## CdPbTe₂ (P3m1)
DFT-PBE results
atomic volume: 42 Å³ per atom

## MoSeTe, sheet
HSE06@PBE results
calculated bandgap: 1.8 eV

## KLiTa₂O₆ (R32)
DFT-PBE results
effective mass of electrons: 0.49 m0

## In2GaSb3 (I-4m2)
PET-OMat-S (machine-learned potential) results
VRH shear modulus G: 19.42 GPa
Hill-averaged Young's modulus: 49.61 GPa
elastic constant C11: 66.49 GPa
elastic constant C12: 15.53 GPa
elastic constant C13: 28.95 GPa
elastic constant C33: 54.09 GPa

## NbCr₂RuCN (Pm), (001) plane strained biaxially by -1%
SevenNet-0 (machine-learned potential) results
remark: doubtful: it relaxed to a cell whose proportions differ from the given one's by over 8%
atomic volume: 11 Å³ per atom

## Hf2TiN3 (I4/mmm)
RPBE results
DOS within ~0.2 eV of EF: 0.341 states/eV per atom

## In₃Al₂GaP₃As₃ (Cm)
HSE06@PBE results
calculated smallest valence-to-conduction band gap at the same k-point: 1.759 eV

## Pb3Sn3S5Se (Cm), -3% biaxial strain in the (001) plane
DFT (LDA) results
half-trace of the in-plane stress tensor (compression negative): -3.002 GPa

## Ti₅C₂N₃ (I4/mmm), (110) plane strained biaxially by -0.5%
GFN1-xTB (tight binding) results
energy relative to the unstrained structure: 0.540 meV/atom
half-trace of the in-plane stress tensor (compression negative): -2.297 GPa

## LiSrLaHf₃O₉ (P3m1)
SevenNet-0 (machine-learned potential) results
lowest zone-centre optic mode frequency (negative when imaginary): -163.5 cm⁻¹

## CdTe, (001) plane strained biaxially by -1.5%
HSE06@PBE results
calculated bandgap: 1.3 eV
experiment: unstrained CdTe (zinc blende, F-43m): band gap 1.5 eV

## W₃VS₈ (Imm2), ε_[100] = +1%, uniaxial
DFT (LDA) results
DOS within ~0.4 eV of EF: 0.231 states/eV per atom
energy relative to the unstrained structure: 1.239 meV/atom
uniaxial stress (tension positive): 2.357 GPa

## AlBN₂ (P-6m2), under an applied pressure of 0.5 GPa
MS2 results
remark: doubtful
directional harmonic mean hole mass ⟨1/mh*⟩⁻¹: 1.845 m0

## B5P3As2 (R3m), -1.5% uniaxial strain along [0001]
DFT-PBEsol results
εs: 10

## WMoTe₄, two-dimensional crystal
DFT-r2SCAN results
lowest zone-centre optic mode frequency (negative when imaginary): 74.23 cm⁻¹

## SiGe (Pmma), (100) plane strained biaxially by +2.4%
Tersoff (force field) results
remark: without LO-TO splitting
maximum zone-center phonon frequency (no LO-TO splitting): 496 cm⁻¹
experiment: Si0.5Ge0.5 (diamond-type random alloy, Fd-3m): highest zone-centre phonon 490 cm⁻¹ (film, 300 K, Raman scattering)

## Ga₄N₃Sb (Amm2)
SevenNet-l3i5 (machine-learned potential) results
lowest zone-centre optic mode frequency (negative when imaginary): -36.57 cm⁻¹

## Ag6O2ClBr (P4/mmm)
SevenNet-0 (machine-learned potential) results
atomic volume: 18 Å³ per atom

## Ta₄Co₆RhCu (Cm), -2.4% (100) biaxial strain, out-of-plane dimension fixed
SevenNet-l3i5 (machine-learned potential) results
energy relative to the unstrained structure: 26.52 meV/atom
half-trace of the in-plane stress tensor (compression negative): -14.36 GPa

## W₂MoS₆, two-dimensional crystal, uniaxial strain εyy = +2.4%, y in-plane and ⊥ shortest lattice vector
HSE06@PBE results
calculated smallest valence-to-conduction band gap at the same k-point: 2.318 eV

## Hf₃Zr₃Ti₂O₁₆ (C2), (010) plane strained biaxially by -0.5%
DFT-PBE results
cell parameter a: 11.45 angstrom
b: 5.090 angstrom
unit-cell parameter c: 10.06 angstrom
ρ: 7.204 g cm⁻³
mean NN distance: 1.983 angstrom
shortest Ti–neighbor distance in the first coordination shell: 1.839 angstrom

## Ta₂NbC₃ (P-3m1)
DFT-PBEsol results
lowest zone-centre optic mode frequency (negative when imaginary): 110.1 cm⁻¹

## bcc Cs
PET-MAD-S 1.6 (machine-learned potential) results
speed of sound (longitudinal, polycrystalline): 1.338 km/s
transverse sound velocity vt of the polycrystalline aggregate: 0.793 km/s
elastic Debye temperature θD: 53.40 K
experiment: longitudinal speed of sound 1090 m/s (bcc, 293 K), transverse speed of sound 590 m/s (295 K), Debye temperature 38 K (low-temperature value)

## Fe₂CoNi₅ (Pmmm)
rev-vdW-DF2 results
remark: doubtful: it includes the strain energy of another functional's geometry
heat of formation: -0.1 eV/atom